PBEsol gives the point defect P_C in PtZnC₄N₄ in No. 132 (1 out of 16) a net spin moment of the cell of 1.004 μB and a largest spin moment on one atom of 0.170 μB.
MACE-MPA-0 (machine-learned potential) gives a neutral Cu-on-Au antisite in Cs4AuCuAs2 in C2/m (32-atom cell, from the pure elements) a defect formation energy of 0.8 eV.
SevenNet-l3i5 (machine-learned potential) gives Sr substituting for La in LaYIn6 in P4/mmm (1 in 4) a substitution energy of 0.7 eV.
MACE-MPA-0 (machine-learned potential) gives the (001) face of Ir₂Co intermetallic in No. 12 (thickness t = 12.0 Å) a surface energy of 2.7 J/m².
r²SCAN gives NiPd3Au3In2 in Cm an energy of formation of -0.3 eV per atom.
r²SCAN gives VPt₅Ni₆ intermetallic in No. 71 a lattice constant a of 3.758 Å, a lattice constant b of 7.136 Å and a lattice constant c of 11.37 Å.
DD-RSH-CAM gives the point defect Ga_Ta⁰ in gallium tantalum oxide (GaTaO₄) in No. 30 (24-atom supercell) (remark: doubtful) a computed widest gap near the Fermi level of 4.115 eV. Measurements on undoped GaTaO4 (P2/c) find a band gap of 4.61 eV (powder, diffuse reflectance).
mBEEF gives FeCr2Te4 in C2/m a density of states within about 0.4 eV of the Fermi level of 0.346 states/eV per atom, a spin polarisation near the Fermi level of 16.54 % and a largest spin moment on one atom of 3.295 μB.
r²SCAN gives the point defect B_C (next to 3 Ti and 3 Zr) in zirconium titanium vanadium carbide (Zr₂Ti₂VC₅) in No. 166 (1 out of 20) a substitution energy of 1.3 eV.
optB88-vdW predicts that the point defect Se_S (site 3 of 4) in PtSTe in No. 6 (1 out of 16) (remark: doubtful: it includes the strain energy of another functional's geometry) has a substitution energy of 0.1 eV.
HSE06 predicts that the point defect Au_Ag in TiAg₂Al₉ intermetallic in No. 123 (1 out of 8) has a substitution energy of -0.8 eV.
HSE06 gives the point defect Neᵢ⁰ in K₂HSBr in No. 11 (40-atom cell, μ_i = μ_i(pure element)) a defect formation energy of 0.5 eV.
BLYP gives magnesium molybdenum selenide (MgMoSe₄) in No. 13 a density of states within about 0.4 eV of the Fermi level of 0.432 states/eV per atom.
HSE06+D3 gives a 2D sheet of lithium platinum bromide (Li₂PtBr₆) in No. 162 (1L nanosheet) an ionization potential of 7.9 eV.
HSE06 predicts that the (112̄0) face of radium tungsten fluoride (RaWF₆) in No. 166 (thickness t = 7.6 Å) has a computed band gap of 1.5 eV.
optB88-vdW predicts that Cu₅Si₂S₇ in No. 5 has a density of states within about 0.4 eV of the Fermi level of 0.436 states/eV per atom.
HSE06 predicts that the (010) surface of Hg2ZnS3 in Cmc21 (3.5 Å film) has a computed smallest direct gap of 2.307 eV.
r2SCAN+D3(BJ) gives CaH2O2 in P21/c a computed widest gap near the Fermi level of 5.103 eV and a computed gap between filled and empty levels of 5.103 eV.
PET-OMAD-S (machine-learned potential) gives Hf₂Pt₂GaBi intermetallic in No. 122 a shear modulus (Hill average) of 58.87 GPa, a Young's modulus (Hill average) of 154.8 GPa, an elastic constant C11 of 205.0 GPa, an elastic constant C12 of 108.4 GPa, an elastic constant C13 of 105.8 GPa and an elastic constant C33 of 204.1 GPa.
PET-OMat-S (machine-learned potential) predicts that a neutral Ag-on-Te antisite (next to 5 Ag and 1 Bi) in Ag3BiTe4 in C2/m (24-atom cell, from the pure elements) has a defect formation energy of 1.1 eV.
PBEsol predicts that Ta5Pd in P4/mmm has a bulk modulus of 214 GPa.
HSE06 gives the (101̄0) face of magnesium zinc aluminum germanide (Mg₃ZnAl₃Ge₂) in No. 189 (thickness t = 5.8 Å) a computed band gap of 0.0 eV.
OFR2 gives the point defect Tiᵢ⁰ in Ti₆N₂O in No. 162 (27-atom supercell) a density of states within about 0.4 eV of the Fermi level of 0.640 states/eV per atom.
PET-OMat-S (machine-learned potential) gives rubidium sodium silver phosphide (RbNa₂Ag₃P₂) in No. 12 a volume of 25 Å³ per atom.